Calculated properties

Q: What does DFT (r2SCAN) give for Be9BO9N in P3m1?
A: The atomic volume is 7 Å3/atom.

Q: What does DFT (r2SCAN) give for Co₄FeMnTi₂ in P4/mmm?
A: The ρ is 7.40 g/cm^3, the E_hull (compound itself excluded from the hull) is 30 meV atom⁻¹, the E_coh is 4.85 eV atom⁻¹ and the density of states at the Fermi energy is 0.35 per eV per atom.

Q: What does DFT (r2SCAN) give for germanium(IV) chloride (GeCl₄) in I4̄3m?
A: The net magnetic moment μ is 0.0 Bohr magnetons per atom.

Q: What does r²SCAN+U give for Li4MnSn2O7 in C2/c?
A: The ΔE_f is -2.1 eV atom⁻¹.

Q: What does DFT-PBE give for GaRh₃ in I4/mmm?
A: The net magnetic moment μ is 0.0 Bohr magnetons per atom.

Q: What does DFT (r2SCAN) give for HfCrTlSe₄ in P2/m?
A: The net magnetic moment μ is 0.0 Bohr magnetons per atom.

Task: estimate the hybrid DFT (HSE06) result for RbLuF4 in R-3m.
Answer: theoretical E_gap 8.9 eV

Q: What does r²SCAN+U+rVV10 give for CrBeF₄ in C2/c?
A: The ρ is 3.01 g/cm^3 and the E_hull (compound itself excluded from the hull) is 57 meV atom⁻¹.

Task: estimate the r²SCAN+U result for CoGaAl2O6 in R3.
Answer: shear modulus 147 GPa and Young's modulus 371 GPa

Task: estimate the r²SCAN+U result for MoCr₃O₈ in C2/m.
Answer: ρ 5.19 g/cm^3 and density of states at the Fermi energy 0.075 per eV per atom

Q: What does the Hubbard-I limit (on PBEsol, with multiplets scaled to measurement) give for ScSmSb in I4/mmm?
A: The energy of the unoccupied 4f level above the Fermi level is 0.61 eV and the Ln valence from DFT+Hubbard-I is 3.

Task: estimate the hybrid DFT (HSE06) result for CaZn2N2 in P-3m1.
Answer: atomic volume 12 Å3/atom